[PBEsol] Hf2CuPd in Fm-3m: lowest optical-branch frequency at the BZ center (negative for an imaginary mode) = 81.88 1/cm
[WC] O8PbSi2Sn in P2/m: calculated band-gap energy = 0.88 eV
[r2SCAN+SOC] Nb2W3Mo4 in P-3m1, +1% biaxial strain in the (0001) plane, other dimensions held: calculated band-gap energy = 0.00 eV
[GFN1-xTB (tight binding)] GeSi in P3m1 (remark: without LO-TO splitting): highest optical phonon frequency at Γ = 333 1/cm; vs expt.: Si0.5Ge0.5 (diamond-type random alloy, Fd-3m): highest zone-centre phonon 490 cm⁻¹ (film, 300 K, Raman scattering)
[mTASK] SnGe3Se4 in Pm: hole conductivity effective mass (directional harmonic mean) = 0.395 m₀
[r2SCAN] Au2Si2Y in I4/mmm: atomic volume = 18.4 Å3/atom
[SevenNet-0 (machine-learned potential)] TiHfAu in P4/nmm (remark: doubtful: it relaxed to a cell whose proportions differ from the given one's by over 8%): B_0 = 129 GPa
[r2SCAN] SrSnH6 in Fm-3m: electron band mass = 0.36 m₀